Calculated properties

Compound	Space group	System	Theory	Result	measured
AgMnSeI	Cc	-	DFT-r2SCAN	maximum altermagnetic splitting ΔE_max 0.36 eV; average AM spin splitting 0.080 eV; stabilization energy of the best altermagnetic state over the best non-altermagnetic state 7.0 meV per magnetic atom	-
thallium copper oxide TlCu2O4	I41/a	-	DFT-PBE	ΔEf -0.6 eV per atom	-
Lu4N2S3	Pnnm	-	DFT-HSE06	average volume per atom 19 A^3/atom	-
cesium copper oxide Cs5CuO3	P4/mmm	-	DFT-PBE	mass per unit volume 4.70 g/cc; energy relative to the most stable decomposition products 66 meV per atom; E_coh 2.75 eV per atom	-
intermetallic Cs3LiPb4	R3m	-	DFT-HSE06	computed direct gap Eg^dir 1.17 eV	-
LiZnVO4 (lithium zinc vanadate)	Cmcm	-	DFT-HSE06	computed energy gap 4.5 eV	-
lithium calcium beryllium nitride Li2CaBeN2	Pnnm	-	DFT-r2SCAN	total magnetic moment per atom 0.0 μB/atom	-
thallium yttrium telluride TlYTe2	P63/mmc	-	r²SCAN+rVV10	mass per unit volume 6.63 g/cc; energy relative to the most stable decomposition products 7 meV per atom; E_coh 4.15 eV per atom	TlYTe2 (α-NaFeO2 type, R-3m): density 6.49 g/cm³ (X-ray density)
lanthanum mercury germanide La2HgGe2	P4/mbm	-	DFT-r2SCAN	mass per unit volume 7.85 g/cc; E_coh 4.03 eV per atom; total DOS at the Fermi energy 0.509 per eV per atom	-
tetragonal MnFeAs	-	-	DFT-r2SCAN	mass per unit volume 7.03 g/cc; energy relative to the most stable decomposition products 4 meV per atom; E_coh 3.88 eV per atom; total DOS at the Fermi energy 0.34 per eV per atom	-
lutetium nickel boride LuNi2B2	I4/mmm	-	DFT-r2SCAN	total magnetic moment per atom 0.1 μB/atom	-
manganese ruthenium arsenide MnRuAs	P-62m	-	DFT-PBE	maximum magnetic moment on an individual atom 3.58 Bohr magnetons; magnetic polarization J 1.04 T; unsigned degree of spin polarisation at EF 44 %; energy of the lowest non-ferromagnetic order relative to the ferromagnetic state 9 meV per magnetic atom	saturation moment per atom 1.32 μB (powder, saturation magnetization)
SrRe2O8 (strontium perrhenate)	I4/m	-	DFT-PBE	average volume per atom 23 A^3/atom	-
calcium iron oxide Ca3FeO4	R-3m	transition: Curie	r²SCAN+U fit to orders, Monte Carlo	Curie temperature TC by total-energy mapping 43 K	-
lithium lanthanum technetium oxide LiLaTc2O6	R-3	-	DFT-r2SCAN	maximum magnetic moment on an individual atom 1.51 Bohr magnetons; magnetic polarization J 0.00 T; energy of the lowest non-ferromagnetic order relative to the ferromagnetic state -275 meV per magnetic atom	-
intermetallic Mg5Hg3	P63/mcm	-	DFT-PBE	mass per unit volume 6.73 g/cc; energy relative to the most stable decomposition products -1 meV per atom; E_coh 1.22 eV per atom; total DOS at the Fermi energy 0.29 per eV per atom	-